First-principles data

Compound, Symmetry, Functional, Result, experiment
NaLuTi₂O₆, Pmn2₁, Boltzmann equation in r2SCAN, "ratio of coherence conductivity κ_c to total lattice thermal conductivity κ_L at 300 K (BTE with the r2SCAN functional) 25.76 %; lattice thermal conductivity anisotropy ratio κ_max/κ_min at 300 K (BTE, r2SCAN) 1.18; minimum over directions of the lattice thermal conductivity κ_l at 300 K from r2SCAN Boltzmann transport 3.22 W/(m K); r2SCAN BTE mode-averaged phonon linewidth normalized by frequency at 300 K 3.51 %; directionally averaged lattice contribution to the thermal conductivity at 300 K (DFT, r2SCAN) 3.5 W/(m K)", -
wurtz-stannite AgCd₂GaS₄, -, Boltzmann equation in r2SCAN, "ratio of coherence conductivity κ_c to total lattice thermal conductivity κ_L at 300 K (BTE with the r2SCAN functional) 5.00 %; lattice thermal conductivity anisotropy ratio κ_max/κ_min at 300 K (BTE, r2SCAN) 1.15; minimum over directions of the lattice thermal conductivity κ_l at 300 K from r2SCAN Boltzmann transport 1.84 W/(m K); r2SCAN BTE mode-averaged phonon linewidth normalized by frequency at 300 K 2.20 %; average lattice thermal conductivity at 300 K from the Boltzmann transport equation with r2SCAN 1.98 W/(m K)", -
KTlO₂, P6₃/mmc, Boltzmann equation in r2SCAN, "ratio of coherence conductivity κ_c to total lattice thermal conductivity κ_L at 300 K (BTE with the r2SCAN functional) 6.00 %; lattice thermal conductivity anisotropy ratio κ_max/κ_min at 300 K (BTE, r2SCAN) 1.70; minimum over directions of the lattice thermal conductivity κ_l at 300 K from r2SCAN Boltzmann transport 3.00 W/(m K); r2SCAN BTE mode-averaged phonon linewidth normalized by frequency at 300 K 4.30 %; directionally averaged lattice contribution to the thermal conductivity at 300 K (DFT, r2SCAN) 4.4 W/(m K)", -
AgGaTe2, I-42d, Boltzmann equation in r2SCAN, "ratio of coherence conductivity κ_c to total lattice thermal conductivity κ_L at 300 K (BTE with the r2SCAN functional) 5.00 %; lattice thermal conductivity anisotropy ratio κ_max/κ_min at 300 K (BTE, r2SCAN) 1.02; minimum over directions of the lattice thermal conductivity κ_l at 300 K from r2SCAN Boltzmann transport 1.69 W/(m K); r2SCAN BTE mode-averaged phonon linewidth normalized by frequency at 300 K 3.11 %; average lattice thermal conductivity at 300 K from the Boltzmann transport equation with r2SCAN 1.70 W/(m K)", "thermal conductivity = 1 W/(m K) (chalcopyrite, 300 K)"
sulvanite-type Cu3VTe4, P-43m, Boltzmann equation in r2SCAN, "ratio of coherence conductivity κ_c to total lattice thermal conductivity κ_L at 300 K (BTE with the r2SCAN functional) 0.79 %; lattice thermal conductivity anisotropy ratio κ_max/κ_min at 300 K (BTE, r2SCAN) 1.00; minimum over directions of the lattice thermal conductivity κ_l at 300 K from r2SCAN Boltzmann transport 6.33 W/(m K); r2SCAN BTE mode-averaged phonon linewidth normalized by frequency at 300 K 0.80 %; directionally averaged lattice contribution to the thermal conductivity at 300 K (DFT, r2SCAN) 6.33 W/(m K)", -
BiAlTeO₆, P312, Boltzmann equation in r2SCAN, "ratio of coherence conductivity κ_c to total lattice thermal conductivity κ_L at 300 K (BTE with the r2SCAN functional) 2.94 %; lattice thermal conductivity anisotropy ratio κ_max/κ_min at 300 K (BTE, r2SCAN) 1.37; minimum over directions of the lattice thermal conductivity κ_l at 300 K from r2SCAN Boltzmann transport 5.34 W/(m K); r2SCAN BTE mode-averaged phonon linewidth normalized by frequency at 300 K 1.20 %; average lattice thermal conductivity at 300 K from the Boltzmann transport equation with r2SCAN 6.67 W/(m K)", -
YMoN₂, Pnma, Boltzmann equation in r2SCAN, ratio of coherence conductivity κ_c to total lattice thermal conductivity κ_L at 300 K (BTE with the r2SCAN functional) 0.92 %; mean relative phonon linewidth at 300 K (r2SCAN) 0.5 %, -
TaSbO₄, P1̄, Boltzmann equation in r2SCAN, "ratio of coherence conductivity κ_c to total lattice thermal conductivity κ_L at 300 K (BTE with the r2SCAN functional) 30.81 %; lattice thermal conductivity anisotropy ratio κ_max/κ_min at 300 K (BTE, r2SCAN) 1.27; minimum over directions of the lattice thermal conductivity κ_l at 300 K from r2SCAN Boltzmann transport 1.78 W/(m K); r2SCAN BTE mode-averaged phonon linewidth normalized by frequency at 300 K 4.67 %; directionally averaged lattice contribution to the thermal conductivity at 300 K (DFT, r2SCAN) 2.04 W/(m K)", -
MgZnTeSe, P3m1, Boltzmann equation in r2SCAN, "ratio of coherence conductivity κ_c to total lattice thermal conductivity κ_L at 300 K (BTE with the r2SCAN functional) 0.27 %; lattice thermal conductivity anisotropy ratio κ_max/κ_min at 300 K (BTE, r2SCAN) 1.40; minimum over directions of the lattice thermal conductivity κ_l at 300 K from r2SCAN Boltzmann transport 10.68 W/(m K); r2SCAN BTE mode-averaged phonon linewidth normalized by frequency at 300 K 0.92 %; directionally averaged lattice contribution to the thermal conductivity at 300 K (DFT, r2SCAN) 13.5 W/(m K)", -
CdBeTe₂, Pna2₁, Boltzmann equation in r2SCAN+rVV10, "ratio of coherence conductivity κ_c to total lattice thermal conductivity κ_L at 300 K (BTE with the r2SCAN functional) 1.44 %; lattice thermal conductivity anisotropy ratio κ_max/κ_min at 300 K (BTE, r2SCAN) 1.15; minimum over directions of the lattice thermal conductivity κ_l at 300 K from r2SCAN Boltzmann transport 5.30 W/(m K); r2SCAN BTE mode-averaged phonon linewidth normalized by frequency at 300 K 0.80 %; average lattice thermal conductivity at 300 K (r2SCAN+rVV10) 5.8 W/(m K)", -
Er2Si2O7, P21/c, Boltzmann equation in r2SCAN, "ratio of coherence conductivity κ_c to total lattice thermal conductivity κ_L at 300 K (BTE with the r2SCAN functional) 5.00 %; lattice thermal conductivity anisotropy ratio κ_max/κ_min at 300 K (BTE, r2SCAN) 1.33; minimum over directions of the lattice thermal conductivity κ_l at 300 K from r2SCAN Boltzmann transport 5.45 W/(m K); mean relative phonon linewidth at 300 K (r2SCAN) 1.8 %; directionally averaged lattice contribution to the thermal conductivity at 300 K (DFT, r2SCAN) 6.1 W/(m K)", "Er2Si2O7 (C2/m): thermal conductivity = 4.6 W/(m K) (polycrystal, 295 K, steady-state thermoreflectance)"
La₃YO₆, R3̄, Boltzmann equation in r2SCAN, "ratio of coherence conductivity κ_c to total lattice thermal conductivity κ_L at 300 K (BTE with the r2SCAN functional) 5.74 %; lattice thermal conductivity anisotropy ratio κ_max/κ_min at 300 K (BTE, r2SCAN) 1.16; minimum over directions of the lattice thermal conductivity κ_l at 300 K from r2SCAN Boltzmann transport 6.59 W/(m K); r2SCAN BTE mode-averaged phonon linewidth normalized by frequency at 300 K 2.21 %; directionally averaged lattice contribution to the thermal conductivity at 300 K (DFT, r2SCAN) 7.28 W/(m K)", -
BaB₂S₄, Cc, Boltzmann equation in r2SCAN+rVV10, "ratio of coherence conductivity κ_c to total lattice thermal conductivity κ_L at 300 K (BTE with the r2SCAN functional) 8.00 %; lattice thermal conductivity anisotropy ratio κ_max/κ_min at 300 K (BTE, r2SCAN) 2.92; minimum over directions of the lattice thermal conductivity κ_l at 300 K from r2SCAN Boltzmann transport 0.95 W/(m K); r2SCAN BTE mode-averaged phonon linewidth normalized by frequency at 300 K 2.40 %; average lattice thermal conductivity at 300 K (r2SCAN+rVV10) 2 W/(m K)", -
Zn2TeS, Cm, Boltzmann equation in r2SCAN, "ratio of coherence conductivity κ_c to total lattice thermal conductivity κ_L at 300 K (BTE with the r2SCAN functional) 0.82 %; lattice thermal conductivity anisotropy ratio κ_max/κ_min at 300 K (BTE, r2SCAN) 1.27; minimum over directions of the lattice thermal conductivity κ_l at 300 K from r2SCAN Boltzmann transport 9.62 W/(m K); r2SCAN BTE mode-averaged phonon linewidth normalized by frequency at 300 K 1.69 %; average lattice thermal conductivity at 300 K from the Boltzmann transport equation with r2SCAN 10.90 W/(m K)", -
Ba2Sc2O5, Pbam, Boltzmann equation in r2SCAN, "ratio of coherence conductivity κ_c to total lattice thermal conductivity κ_L at 300 K (BTE with the r2SCAN functional) 10.80 %; lattice thermal conductivity anisotropy ratio κ_max/κ_min at 300 K (BTE, r2SCAN) 1.24; lowest directional κ_L at 300 K (r2SCAN) 3.85 W/(m K); r2SCAN BTE mode-averaged phonon linewidth normalized by frequency at 300 K 2.46 %; average lattice thermal conductivity at 300 K from the Boltzmann transport equation with r2SCAN 4.19 W/(m K)", -
CrSnSe₃, R3̄, Boltzmann equation in r2SCAN+rVV10, ratio of coherence conductivity κ_c to total lattice thermal conductivity κ_L at 300 K (BTE with the r2SCAN functional) 2.00 %; r2SCAN+vdW average phonon linewidth-to-frequency ratio at 300 K 1.2 %, -
HgSnAs₂, I4̄2d, Boltzmann equation in r2SCAN, ratio of coherence conductivity κ_c to total lattice thermal conductivity κ_L at 300 K (BTE with the r2SCAN functional) 7.29 %; r2SCAN BTE mode-averaged phonon linewidth normalized by frequency at 300 K 2.36 %, -
h-YInO₃, -, Boltzmann equation in r2SCAN, "ratio of coherence conductivity κ_c to total lattice thermal conductivity κ_L at 300 K (BTE with the r2SCAN functional) 4.37 %; lattice thermal conductivity anisotropy ratio κ_max/κ_min at 300 K (BTE, r2SCAN) 1.10; minimum over directions of the lattice thermal conductivity κ_l at 300 K from r2SCAN Boltzmann transport 12.12 W/(m K); mean relative phonon linewidth at 300 K (r2SCAN) 1.8 %; average lattice thermal conductivity at 300 K from the Boltzmann transport equation with r2SCAN 12.52 W/(m K)", -
chalcopyrite MgSnAs2, I-42d, Boltzmann equation in r2SCAN, "ratio of coherence conductivity κ_c to total lattice thermal conductivity κ_L at 300 K (BTE with the r2SCAN functional) 0.86 %; lattice thermal conductivity anisotropy ratio κ_max/κ_min at 300 K (BTE, r2SCAN) 1.05; minimum over directions of the lattice thermal conductivity κ_l at 300 K from r2SCAN Boltzmann transport 13.69 W/(m K); r2SCAN BTE mode-averaged phonon linewidth normalized by frequency at 300 K 0.70 %; average lattice thermal conductivity at 300 K from the Boltzmann transport equation with r2SCAN 13.92 W/(m K)", -
CaBi₂O₆, P3̄1m, Boltzmann equation in r2SCAN, "ratio of coherence conductivity κ_c to total lattice thermal conductivity κ_L at 300 K (BTE with the r2SCAN functional) 3.05 %; lattice thermal conductivity anisotropy ratio κ_max/κ_min at 300 K (BTE, r2SCAN) 2.20; minimum over directions of the lattice thermal conductivity κ_l at 300 K from r2SCAN Boltzmann transport 3.73 W/(m K); r2SCAN BTE mode-averaged phonon linewidth normalized by frequency at 300 K 1.51 %; average lattice thermal conductivity at 300 K from the Boltzmann transport equation with r2SCAN 6.72 W/(m K); mean phonon thermal conductivity κ_ph at 300 K and 20 nm grain size calculated with the r2SCAN functional 2.78 W/(m K)", -
Zn2Si2SbAs3, C2, Boltzmann equation in r2SCAN, "ratio of coherence conductivity κ_c to total lattice thermal conductivity κ_L at 300 K (BTE with the r2SCAN functional) 0.41 %; lattice thermal conductivity anisotropy ratio κ_max/κ_min at 300 K (BTE, r2SCAN) 1.10; minimum over directions of the lattice thermal conductivity κ_l at 300 K from r2SCAN Boltzmann transport 15.81 W/(m K); r2SCAN BTE mode-averaged phonon linewidth normalized by frequency at 300 K 0.53 %; directionally averaged lattice contribution to the thermal conductivity at 300 K (DFT, r2SCAN) 16.5 W/(m K)", -
Cu₂ZrSe₂S, C2/m, Boltzmann equation in r2SCAN, "ratio of coherence conductivity κ_c to total lattice thermal conductivity κ_L at 300 K (BTE with the r2SCAN functional) 9.36 %; lattice thermal conductivity anisotropy ratio κ_max/κ_min at 300 K (BTE, r2SCAN) 2.12; minimum over directions of the lattice thermal conductivity κ_l at 300 K from r2SCAN Boltzmann transport 1.00 W/(m K); r2SCAN BTE mode-averaged phonon linewidth normalized by frequency at 300 K 5.06 %; average lattice thermal conductivity at 300 K from the Boltzmann transport equation with r2SCAN 1.64 W/(m K)", -
MgB₄, Pnma, Boltzmann equation in r2SCAN, "ratio of coherence conductivity κ_c to total lattice thermal conductivity κ_L at 300 K (BTE with the r2SCAN functional) 4.35 %; lattice thermal conductivity anisotropy ratio κ_max/κ_min at 300 K (BTE, r2SCAN) 1.68; minimum over directions of the lattice thermal conductivity κ_l at 300 K from r2SCAN Boltzmann transport 10.03 W/(m K); r2SCAN BTE mode-averaged phonon linewidth normalized by frequency at 300 K 1.12 %; directionally averaged lattice contribution to the thermal conductivity at 300 K (DFT, r2SCAN) 13.0 W/(m K)", -
Cu₂ScTe₃, C2/m, Boltzmann equation in r2SCAN+rVV10, ratio of coherence conductivity κ_c to total lattice thermal conductivity κ_L at 300 K (BTE with the r2SCAN functional) 3.00 %; r2SCAN BTE mode-averaged phonon linewidth normalized by frequency at 300 K 1.90 %, -